Calculated properties

Q: What does PBEsol give for the (335) facet of NiSi2 (fluorite structure, unreconstructed, terrace ending in a whole Si-Ni-Si layer, vicinal to (111), lowest-energy edge termination in PBEsol at midway chemical potentials, whose least coordinated atom is Si with 5 neighbours, stoichiometric) (remark: not checked against measurements)?
A: The E_surf is 1.44 J/m^2.

Q: What does DD-RSH-CAM give for an Ag_{Ta} center in B-Ta2O5 [#15] (remark: less sure for a partly filled d or f shell)?
A: The (3−/4−) transition level above the valence band is 3.50 eV and the (3−/4−) transition level below the conduction band is 2.15 eV.

Q: What does DD-PBE0 on HSE06 geometries give for an Al_{Ti} center in rutile TiO2 [#136] (charge +1, spin 1, about Cs symmetry, nucleus: Al with 6 O at 1.87 to 1.95 Å, part of the defect, 1.95 Å from the atom with the most spin)?
A: The atomic spin population (Voronoi partitioning) is -0.012 electrons.

Q: What does RPBE ΔSCF on r2SCAN+rVV10 geometries give for a Cl atom (bonded to W) of intact adsorbed WCl5 on clean RuAl(110) slab (coverage 1.00 per nm²) (remark: not checked against measurements; at best metastable, as a reacted form is lower; a charge-transfer final state, so the main line may lie higher)?
A: The Cl 2p3/2 binding energy shift relative to Cl bonded to H in gas-phase HCl (work function of the adsorbate-free surface added) is -5.40 eV.

Task: estimate the PBEsol result for the band of the antisymmetric C-H stretch of CH2 bonded to two C (mixed with the antisymmetric C-H stretch of CH2 bonded to C and Si; antisymmetric C-H stretch of CH3 bonded to C; one mode per cell) at the reacting site after the step N-H* + Si(nPr)Cl3 → N-Si(nPr)Cl2* + HCl on β-Si3N4(0001) with 6.0 NH2/nm² and 6.0 NH/nm² (1.5 nm² cell) (remark: the product may have lower forms).
Answer: average length of the bonds undergoing the stretching vibration 1.106 Å

Q: What does r2SCAN + T-matrix and Boltzmann transport give for Ru on C's site in C [Fd-3m] (neutral) (remark: this method missed its lab check)?
A: The critical defect density nc for a 10% loss of lattice thermal conductivity (LTC) at room temperature is 1.4e+18 cm^-3 and the critical defect density nc for a 50% loss of lattice thermal conductivity (LTC) at room temperature is 2.2e+19 cm^-3.

Task: estimate the r2SCAN+rVV10//rev-vdW-DF2 result for CH3CO adsorbed on Pt(111) (remark: the same calculation in rev-vdW-DF2 missed its lab check).
Answer: ΔE_form with CH4, H2O and H2 gases as the energy reference 1.61 eV

Task: estimate the scalar-relativistic ωB97M-V result for an isolated Rb⁰–Ag⁰ atom pair (lowest electronic state found, spin-unrestricted) (remark: unlike r2SCAN's).
Answer: net number of unpaired electrons at 0.45 Å 2, net number of unpaired electrons at 0.5 Å 0.00, net number of unpaired electrons at 0.6 Å 0.00 and net number of unpaired electrons at 0.7 Å 0.00

Q: What does RPBE on r2SCAN geometries give for vacancy-mediated Ta self-diffusion in TaSi2 [#180] (self-diffusion, rich limits set by the pure elements or spontaneous vacancies, ignoring other compounds) (remark: the same calculation in r2SCAN missed its lab check; diffusion in real samples may be far faster)?
A: The activation energy of diffusion with equilibrium vacancies, Ta-rich is 8.28 eV and the activation energy of diffusion with equilibrium vacancies, Si-rich is 6.95 eV.

Task: estimate the RPBE result for the Σ31 (651)[-111] symmetric tilt grain boundary in bcc Mo (remark: the same calculation in r2SCAN missed its lab check).
Answer: γGB 1.618 J/m^2

Q: What does HSE06 ΔSCF on r2SCAN geometries give for V_{O}–V_{O} in zircon (ZrSiO4) (charge 0, atom: O with 1 Si at 1.64 Å and 2 Zr at 2.14 to 2.21 Å, 2.4 Å from the defect) (remark: such values missed their lab check)?
A: The O 1s core-level binding energy shift from the defect-free crystal is 0.11 eV.

Task: estimate the ωB97M(2)//PBE0-D3(BJ) result for the gas-phase reaction SiH2(CH3)2 → SiH(CH3)2 + H (remark: not checked against measurements).
Answer: enthalpy change for the reaction at 298 K 393.8 kJ/mol

Task: estimate the LC-ωPBE-D3(BJ)/SMD//B3LYP-D4 result for the cleavage of the Ga–P bond by aqueous OH⁻ in the Ga(OH)2(H2O)-PH2 cluster model of GaP (3 further explicit waters, etchant at 1 mol/L, hydrolysis) (remark: this method missed its lab check; includes the metal's uptake of water; the metal may hold too few waters).
Answer: ΔG of the reactant complex vs. separated reactants (25 °C) -47.0 kJ/mol, Gibbs energy at 25 °C of transition state 1 (Ga–O formation with Ga–P scission) with respect to the infinitely separated reactants 46.6 kJ/mol, Gibbs energy of the intermediate relative to the separated reactants (with the bond broken and no new group other than water on the metal, 25 °C) 26.4 kJ/mol and Gibbs energy ΔG of the post-reactive complex relative to the reactants at infinite separation (25 °C) -56.9 kJ/mol

Task: estimate the r²SCAN result for a Ga_{Si} center in hafnon (HfSiO4).
Answer: distance between Ga and its nearest neighbor O in the 0 charge state 1.76 Å, gallium displacement from the lattice site in the 0 charge state 0.17 Å, distance between Ga and its nearest neighbor O in the -1 charge state 1.79 Å, gallium displacement from the lattice site in the -1 charge state 0.00 Å, distance between Ga and its nearest neighbor O in the -3 charge state 1.81 Å and gallium displacement from the lattice site in the -3 charge state 0.93 Å

Q: What does optB88-vdW//r2SCAN+rVV10 give for the reaction [C4H9S]* + TiCl4 → Cl* + [C4H9S]TiCl3 at a full inhibitor layer of butanethiol (bound by BuSH → C4H9S* + ½ H2; 5.7 per nm²), less one molecule per cell, on bare Ru(0001) (1.57 nm² cell) (remark: not checked against measurements; the separated products may be too high)?
A: The overall reaction energy, separated reactants to separated products is 1.32 eV.

Q: What does r2SCAN ΔSCF on r2SCAN+rVV10 geometries give for an O atom (bonded to C, and to Al of the surface) of intact adsorbed acetic acid on amorphous Al2O3 with a surface fluorine density of 7.2 nm⁻² (coverage 0.90 per nm²) (remark: not checked against measurements; one small patch, and a learned potential made the glass; the surface is metastable, as it has a lower form)?
A: The O 1s binding energy shift relative to O bonded to C in gas-phase AcOH is 1.90 eV, the initial-state contribution to the O 1s core-level shift relative to O bonded to C in gas-phase AcOH is 2.88 eV and the screening contribution to the O 1s binding energy shift with respect to O bound to C in gaseous AcOH is -0.98 eV.

Task: estimate the DLPNO-CCSD(T)/CBS//B3LYP-D4 plus ωB97M-V/SMD solvation result for the wet chemical oxidation of the Si-Si bond of SiH2(OH)-SiH2OH (Si cluster model) with aqueous H2O2 (3 further explicit waters, etchant at 1 mol/L, multistep oxidation) (remark: this method missed its lab check).
Answer: largest free energy barrier at 25 °C measured from the reactants or any preceding minimum 96.9 kJ/mol and per-bond log10 TST rate (rate in s⁻¹) for 1 M etchant at T = 25 °C -4.2

Q: What does ωB97M-V/SMD//B3LYP-D4 with 12 explicit outer waters and a learned potential's vibrations give for the aqueous conversion of [Y(SO4)(H2O)7]⁺ (square antiprismatic, singlet, ligand bound by 1 sulfuryl O) to [Y(SO4)(H2O)8]⁺ (tricapped trigonal prismatic, singlet, ligand bound by 1 sulfuryl O) (balanced by liquid water; ligand, in any protonation state: sulfate) (remark: not checked against measurements; unsure by about 10 kJ/mol)?
A: The change in standard Gibbs free energy at 25 °C is 15.0 kJ/mol.

Task: estimate the HSE06 (partly with r2SCAN force constants) + T-matrix and Boltzmann transport result for a Sb_{Al} center in B3 AlAs (neutral, 1e20 defects/cm³) (remark: the same calculation in r2SCAN missed its lab check; from a small supercell, whose images affect the defect strongly; the force constants are rough).
Answer: κ_lat at room temperature with boundary scattering (L = 20 nm) 6.35 W/(m·K), κ_lat at room temperature with boundary scattering (L = 100 nm) 11.5 W/(m·K) and κ_lat at room temperature with boundary scattering (L = 1000 nm) 16.2 W/(m·K)

Task: estimate the PBEsol result for wz-GaN:Ca,Sn with 8.33% Ca and 8.33% Sn as percentages of all cation sites (stress-free, one quasi-random Ga40Ca4Sn4N48 cell, single domain) (remark: not checked against measurements).
Answer: stress-form piezoelectric constant (e33) 0.99 C/m2, stress-form piezoelectric constant (e31) -0.46 C/m2, stress-form piezoelectric constant (e15) -0.34 C/m2 and substrate-clamped piezoelectric coefficient (e31,f) -0.78 C/m2

Task: estimate the rev-vdW-DF2//r2SCAN+rVV10 result for the reaction PH2C(CH3)3(g) → PHC(CH3)3* + H* (dissociative adsorption) at the two atoms of one dimer (bare Si and bare Si) on otherwise Cl-covered Si(001) with a (2×1) reconstruction (2.36 nm² cell) (remark: not checked against measurements).
Answer: pre-reaction adsorption energy, negative when bound -1.91 eV and reaction energy from separated reactants to product -2.15 eV

Q: What does transition-state theory on optB88-vdW//r2SCAN+rVV10 give for the reaction [C2H3O2]* + HfCl4 → Cl* + [C2H3O2]HfCl3 at a full inhibitor layer of acetic acid (bound by AcOH + OH* → C2H3O2* + H2O; 3.4 per nm²), less one molecule per cell, on amorphous SiO2 with 4.1 OH per nm² (1.45 nm² cell, gas at 10 Pa) (remark: not checked against measurements; one patch of a glass that a learned potential made; the slab has a lower form; with estimated vibrations)?
A: The base-10 logarithm of the per-site net rate in s⁻¹ at 150 °C, assuming no competing reactions is -3.8, the base-10 logarithm of the per-site net rate in s⁻¹ at 250 °C, assuming no competing reactions is -2.1 and the base-10 logarithm of the per-site net rate in s⁻¹ at 350 °C, assuming no competing reactions is -1.9.

Task: estimate the HSE06 ΔSCF on r2SCAN geometries result for As_{Si}–V_{C} in 4H-SiC [#186] (4H polytype, charge -1, on the C site with 4 Si at 1.89 Å and the Si site with 4 C at 1.89 to 1.90 Å, atom: C with 3 Si at 1.87 to 1.89 Å and 1 As at 1.99 Å, 2.0 Å from the defect) (remark: such values missed their lab check).
Answer: C 1s BE shift referenced to the same crystallographic site in the pristine host -0.01 eV and C 1s core-level shift with respect to the site-averaged pristine bulk value 0.02 eV

Task: estimate the r2SCAN+rVV10 result for initially bare amorphous HfO2, after adsorbing 10.0 HCl per nm² (1.20 nm² cell) (remark: a rebuilt layer, which a real surface needn't reach; one patch of a glass that a learned potential made).
Answer: Ev of the slab's upper half relative to E_vac -8.05 eV and conduction band minimum of the slab's upper half relative to vacuum -3.66 eV

Task: estimate the PBE0-D3(BJ)//ωB97X-D3(BJ) result for gaseous SnBrI (name: bromoiodotin) (remark: not checked against measurements).
Answer: ionization energy without geometry relaxation 9.09 eV, adiabatic IP 8.94 eV and AEA 1.82 eV

Task: estimate the transition-state theory on rev-vdW-DF2//r2SCAN+rVV10 result for the reaction Be (adatom) + Al (top layer) → Be (top layer) + Al (adatom) (an adatom's exchange into the top layer) on clean (110) surface of AlAs (1.36 nm² cell) (remark: not checked against measurements).
Answer: log10[k(400 °C)/s⁻¹] 9.5, log10[k(550 °C)/s⁻¹] 10.1 and log10[k(700 °C)/s⁻¹] 10.6

Task: estimate the optB88-vdW//rev-vdW-DF2 result for the reaction WO2Cl2* → WO2Cl* + Cl* on Si-terminated tetragonal WSi2(112) (remark: this method puts whole depositions too far uphill).
Answer: reaction energy relative to isolated adsorbed species, without coadsorbate interactions -0.77 eV

Q: What does HSE06 (relaxed in HSE06) give for oxygen vacancy in amorphous InGaZnO4 (cooling rate 270 K/ps) (168-atom sample no. 8, Fermi level at the conduction band minimum, against ½O2) (remark: a learned potential made the glass; not checked against measurements)?
A: The lowest defect formation energy over all sites, charge state 0 is 2.40 eV.

Task: estimate the PBEsol result for ZrBe2 [#191] (r2SCAN structure) (remark: the lattice has imaginary phonons at 295 K in one or more functionals).
Answer: ballistic conductance per unit area across the (0001) plane 0.940 ×10¹⁵ S/m², ballistic conductance per unit area across the (10-10) plane 0.624 ×10¹⁵ S/m², ballistic conductance per unit area across the (11-20) plane 0.647 ×10¹⁵ S/m² and ballistic conductance per unit area across the (10-11) plane 0.826 ×10¹⁵ S/m²

Task: estimate the ωB97X-D3(BJ) result for gaseous SiFCl (name: chlorofluorosilylene).
Answer: Si–F separation 1.607 Å, Si–Cl separation 2.074 Å and chlorine–silicon–fluorine angle 100 deg

Q: What does rev-vdW-DF2 give for hexagonal ZrP?
A: The cell volume per atom is 18.5 A^3/atom.
In experiments on ZrP (Fm-3m), the volume is 18.30 Å³/atom (diffraction).

Task: estimate the HSE06 on r2SCAN geometries result for an O atom (bonded to 2 In and 1 Ga; 3.52 Å from the defect) at an O vacancy (charge 0; the missing O was bonded to 2 In and 1 Ga; nearest metals Ga at 1.6 Å, In at 1.9 Å, In at 2.4 Å, Ga at 3.0 Å and Ga at 3.4 Å) in In-Ga-O in the amorphous phase (In:Ga at. ratio 1:2) (remark: such values missed their lab check; a learned potential made the glass).
Answer: ¹⁷O quadrupolar coupling constant C_Q 5.16 MHz